Calculated properties

Q: What does r2SCAN give for cubic ZrTi3N4 (space group No. 221)?
A: The a is 4.349 Å.

Task: estimate the PBEsol result for cubic LuYOsAg (space group No. 216).
Answer: a 6.832 Å, mass density 11.71 g cm⁻³, average nearest-neighbor distance 2.958 Å and minimum distance between any two atoms 2.958 Å

Task: estimate the PBE result for rock salt PbSe.
Answer: a 6.219 Å, mass density 7.904 g cm⁻³, average nearest-neighbor distance 3.109 Å and mean Pb–neighbor distance (6 nearest neighbors) 3.109 Å
Experimentally, it has a = 6.127 Å (NaCl type, 300 K) and a density of 8.15 g/cm³ (300 K).

Q: What does PBEsol give for tetragonal NbP (space group No. 109)?
A: The a is 3.319 Å, the lattice constant c is 11.28 Å, the mass density is 6.620 g cm⁻³, the average nearest-neighbor distance is 2.518 Å and the minimum distance between any two atoms is 2.518 Å.
In experiments on it, a = 3.334, c = 11.378 Å (β, NbAs type) and the density is 6.504 g/cm³ (X-ray).

Task: estimate the rev-vdW-DF2 result for rhombohedral MoSn2S6 (space group No. 148).
Answer: a 6.396 Å, lattice constant c 16.47 Å, mass density 4.489 g cm⁻³, average nearest-neighbor distance 2.466 Å and average interlayer spacing 5.490 Å

Task: estimate the PBEsol result for tetragonal Zr3TiO8 (space group No. 121).
Answer: a 5.025 Å, lattice constant c 10.38 Å, mass density 5.694 g cm⁻³, average nearest-neighbor distance 1.980 Å and mean Zr–neighbor distance (4 nearest neighbors) 2.097 Å

Q: What does PBEsol give for a gold substitutional on manganese in orthorhombic Rb2MnF4 (space group No. 69) (1 in 4)?
A: The a is 6.235 Å, the unit-cell edge length b is 6.254 Å, the lattice constant c is 13.23 Å, the average distance from the impurity site to the 6 nearest atoms is 2.379 Å and the relative variation of the volume per atom is 5.852 %.

Task: estimate the PBE result for trigonal TiWC (space group No. 156).
Answer: a 3.010 Å, lattice constant c 4.833 Å, mass density 10.67 g cm⁻³, average nearest-neighbor distance 2.122 Å and minimum distance between any two atoms 2.116 Å

Q: What does PBEsol give for rhombohedral Nb4C3 (space group No. 160)?
A: The a is 3.116 Å, the lattice constant c is 30.48 Å, the mass density is 7.922 g cm⁻³, the average nearest-neighbor distance is 2.182 Å and the minimum distance between any two atoms is 2.135 Å.

Task: estimate the PBEsol result for Hf substituting for Sn in CsRbSnI6 (space group F-43m) (1 in 4).
Answer: a 11.51 Å, average distance from the impurity site to the 6 nearest atoms 2.826 Å and relative variation of the volume per atom 0.265 %

Q: What does r2SCAN give for a fluorine substitutional on oxygen (6-fold site) in orthorhombic BaPbSn2O6 (space group No. 38) (8.33% F)?
A: The a is 8.472 Å, the unit-cell edge length b is 5.864 Å, the lattice constant c is 5.898 Å, the average distance from the impurity site to the 2 nearest atoms is 2.280 Å and the relative variation of the volume per atom is 5.244 %.

Q: What does PBEsol give for a nitrogen substitutional on oxygen in B4 ZnO (6.25% N)?
A: The a is 3.224 Å, the lattice constant c is 5.230 Å, the average distance from the impurity site to the 4 nearest atoms is 1.926 Å and the relative variation of the volume per atom is -0.122 %.

Q: What does PBE+D3(BJ) give for 2H-WS2 (space group P63/mmc) (under +3% of biaxial strain in the (0001) plane)?
A: The a is 3.248 Å and the lattice constant c is 12.02 Å.
As measured, unstrained WS2 (hexagonal P63/mmc) has a = 3.164, c = 12.35 Å.

Task: estimate the PBE result for a ruthenium substitutional on titanium in a sheet of Ti2Cl3Br3 (1 in 8).
Answer: a 6.253 Å, vertical distance between the top and bottom atoms 3.221 Å, average distance from the impurity site to the 6 nearest atoms 2.469 Å and relative change in area per atom -2.229 %

Q: What does PBEsol give for Y6InAlN8 (space group C2/m)?
A: The a is 21.68 Å, the unit-cell edge length b is 3.383 Å, the lattice constant c is 5.842 Å and the β angle of the conventional unit cell is 94.87 degrees.

Q: What does PBE give for a zirconium substitutional on scandium (site 3 of 3) in monoclinic YSc5N6 (space group No. 12) (1 in 15)?
A: The a is 10.75 Å, the unit-cell edge length b is 3.240 Å, the lattice constant c is 9.174 Å, the average distance from the impurity site to the 6 nearest atoms is 2.251 Å and the relative variation of the volume per atom is 0.042 %.

Task: estimate the PBEsol result for ZrTi2 (space group P6/mmm).
Answer: a 4.653 Å and lattice constant c 2.975 Å

Task: estimate the PBE+D3(BJ) result for an oxygen substitutional on nitrogen in hexagonal GaBNP (space group No. 187) (25% O).
Answer: a 3.194 Å, lattice constant c 6.224 Å, average distance from the impurity site to the 3 nearest atoms 1.919 Å and relative variation of the volume per atom -7.035 %

Task: estimate the PBE+D3(BJ) result for HfTe2 (space group P-3m1).
Answer: a 3.882 Å and lattice constant c 6.552 Å
Experiment gives HfTe2 (P-3m1) a = 3.951, c = 6.658 Å.

Q: What does PBEsol give for a phosphorus substitutional on germanium (site 1 of 7) in trigonal PbGe7 (space group No. 156) (1 in 28)?
A: The a is 4.103 Å, the lattice constant c is 13.60 Å, the average distance from the impurity site to the 4 nearest atoms is 2.454 Å and the relative variation of the volume per atom is -0.249 %.

Task: estimate the PBE result for orthorhombic TiO2 (space group No. 62).
Answer: a 5.981 Å, unit-cell edge length b 3.773 Å and lattice constant c 9.065 Å

Q: What does r2SCAN give for an indium substitutional on magnesium in trigonal CaMg2Bi2 (space group No. 164) (1 in 12)?
A: The a is 4.776 Å, the lattice constant c is 7.691 Å, the average distance from the impurity site to the 4 nearest atoms is 3.047 Å and the relative variation of the volume per atom is 1.145 %.

Q: What does PBEsol give for a (10-10)-cut slab of Ta2NbP3 (about 10 Å thick ({11-20} on the underlying hexagonal axes))?
A: The a is 3.322 Å, the unit-cell edge length b is 5.693 Å, the average nearest-neighbor distance is 2.482 Å and the vertical distance between the top and bottom atoms is 8.313 Å.

Q: What does PBEsol give for Cd substituting for Ga in InGaPAs (space group R3m) (1 in 7)?
A: The a is 4.062 Å, the lattice constant c is 20.34 Å, the average distance from the impurity site to the 4 nearest atoms is 2.579 Å and the relative variation of the volume per atom is 0.693 %.